- GaSe (gallium monoselenide) in P3m1: r2SCAN+D4 V/N 24.7 Å³ per atom [experiment: GaSe (P63/mmc): volume = 24.24 Å³/atom (diffraction)]
- NaTaTe2 in P63/mmc: HSE06+D3 V/N 23.1 Å³ per atom
- LiAl7Si2N10 in P21: r²SCAN V/N 10.1 Å³ per atom
- LiCoF4 in Cmmm: r²SCAN V/N 10.5 Å³ per atom [experiment: LiCoF4 (P21/c): volume = 10.61 Å³/atom (diffraction)]